Compound  Space group  System  Theory  Remark  Result  experiment
Sr₂ZrRuO₆  I4/m  F-for-O substitution (6-fold site), 8.33% F  HSEsol  -  net spin magnetic moment per cell 3 μB; largest local spin magnetic moment μ_spin 1.519 μB  -
Ge2SiC  P3m1  (11-20) surface, 3.5 Å film  LDA  -  WF 4.4 eV  -
ZrSiSe  P4/nmm  -  MACE-MPA-0+D3(BJ) (machine-learned potential)  -  cell volume per atom 18 Å3/atom  volume = 18.30 Å³/atom (diffraction)
gallium antimonide (GaSb)  -  (110)-oriented slab, about 9 Å thick, with As for the outermost Sb  LDA  -  mean distance to the closest neighbouring atom 2.500 Å; vertical distance between the top and bottom atoms 6.498 Å; separation between a replacement atom and the closest atom in the rest of the thin film 2.445 Å  -
ordered In₀.₅Al₀.₅Sb  I-42d  -  PBEsol  -  cell volume per atom 32 Å3/atom  -
GeSb₂Se₂Te₂  R3m  neutral Sb vacancy (next to 3 Se and 3 Te), 28-atom cell  rev-vdW-DF2  -  average outward displacement of the defect's nearest neighbors -0.039 Å; displacement d_max of the most displaced host atom 0.189 Å  -
hexagonal close-packed lutetium  -  (0001) slab, 21.9 Å film  PBE  -  surface energy σ 1.2 J/m2  -
FeIrCo₁₂  R-3  -  SevenNet-l3i5 (machine-learned potential)  -  E_f 0.0 eV atom⁻¹  -
ordered TiTa₀.₅Nb₀.₅C₂  P2/m  neutral Ti vacancy (site 2 of 2), 32-atom cell, from the pure elements  PBE  -  defect formation enthalpy ΔH_f 6.3 eV  -
YScAl₄N₆  Cm  C-for-N substitution (next to 2 Al), 5.56% C  PBE  -  net spin magnetic moment per cell 0.998 μB; largest local spin magnetic moment μ_spin 0.307 μB  -
Li₃MgAg₄  Im-3m  -  PBE  -  crystallographic density D_x 5.890 g/cm3; mean distance to the closest neighbouring atom 2.794 Å; unit-cell parameter a 6.453 Å; mean Mg–neighbor distance (8 nearest neighbors) 2.794 Å; mean Li–neighbor distance (8 nearest neighbors) 2.794 Å  -
AuInSeTe  R3m  -  rev-vdW-DF2  -  calculated bandgap energy 0.0 eV  -
ordered ZnSe₀.₇₅Te₀.₂₅  P3m1  Cl-for-Se substitution (site 1 of 3), 16.7% Cl  PBEsol  doubtful  net spin magnetic moment per cell 0.098 μB; largest local spin magnetic moment μ_spin 0.030 μB  -
SiGe₅  I-4m2  (100) slab, 6.0 Å film, hydrogen-capped  HSE06@PBE  -  calculated bandgap energy 2.1 eV  -
CoNi₄Al₅  P4/mmm  -  r2SCAN  -  density of states within about 0.2 eV of the Fermi energy 0.448 states/eV per atom  -
P-gold(I) bromide  -  2D sheet, 5 layers  HSE06@PBE  -  ionization potential 5.8 eV  -
ordered Ge₀.₅Si₀.₅SSe  P1  Br-for-Se substitution, 1 in 12  PBE  -  net spin magnetic moment per cell 1 μB; largest local spin magnetic moment μ_spin 0.148 μB  -
HfTiN  Cmmm  neutral N interstitial, 24-atom cell  PBE  -  density of states within about 0.4 eV of the Fermi energy 0.462 states/eV per atom  -
beta-silicon nitride  -  (0001) slab, 7.3 Å film  PBE+D3  -  electron affinity χ 3.8 eV  Si3N4 (amorphous): electron affinity = 2.1 eV
β-tin nitride  -  -  LDA  doubtful: it includes the strain energy of another functional's geometry  E_f 0.0 eV atom⁻¹  -
4H-silicon carbide  -  N-for-C substitution (site 2 of 2), 1 in 16  PBEsol  -  unit-cell parameter a 3.080 Å; c-axis length 10.07 Å; average distance from the impurity site to the 4 nearest atoms 1.922 Å; ΔV_atom/V_atom -0.525 %  -
InI  Cmcm  -  LDA  doubtful: it includes the strain energy of another functional's geometry  E_f -0.6 eV atom⁻¹  formation enthalpy = -116.3 kJ/mol (298 K)
TaWSSe₃  P3m1  neutral S self-interstitial, 24-atom cell  rVV10  doubtful: the average over energy may be far from the value at the Fermi level itself, and can even change the other way  density of states within about 0.4 eV of the Fermi energy 0.301 states/eV per atom  -
ordered Al₀.₂₅Ga₀.₇₅P₀.₁₂₅As₀.₈₇₅  Cm  -  revPBE  -  cell volume per atom 24 Å3/atom  -
sudburyite (palladium antimonide)  -  (10-10) slab, 10.6 Å film  PBE  -  density of states within about 0.2 eV of the Fermi energy 0.681 states/eV per atom  -
1T-tin diselenide  P-3m1  In-for-Sn substitution, 1 in 9  r²SCAN+rVV10  -  calculated width of the largest electronic gap close to E_F 0.398 eV; calculated HOMO-LUMO gap 0.000 eV  undoped SnSe2 (P-3m1): band gap = 1.23 eV (piezoreflectance and absorption)
C49 titanium disilicide  Cmcm  (001) slab, 8.8 Å film  LDA  -  density of states within about 0.2 eV of the Fermi energy 0.345 states/eV per atom  -
Co₂PtAl  Pmmm  -  revPBE  -  total magnetic moment per atom 0.7 μB/atom  -
CaF2-type platinum dialuminide  -  (111) slab, 13.6 Å film  PBE  -  density of states within about 0.2 eV of the Fermi energy 0.458 states/eV per atom  -
chalcostibite CuSbS2  Pnma  (100) surface, 15.0 Å film  HSE06  -  calculated direct gap E_g,dir 1.281 eV  bulk CuSbS2 (Pnma): smallest direct gap = 1.6 eV (300 K, optical absorption)
Hf₂ZrC₃  P-3m1  (10-10) slab, 5.7 Å film  r²SCAN+rVV10  -  WF 4.2 eV  -
SnGeO4  P-421m  neutral Ge vacancy, 24-atom cell  PBEsol  -  average outward displacement of the defect's nearest neighbors 0.091 Å; displacement d_max of the most displaced host atom 0.124 Å  -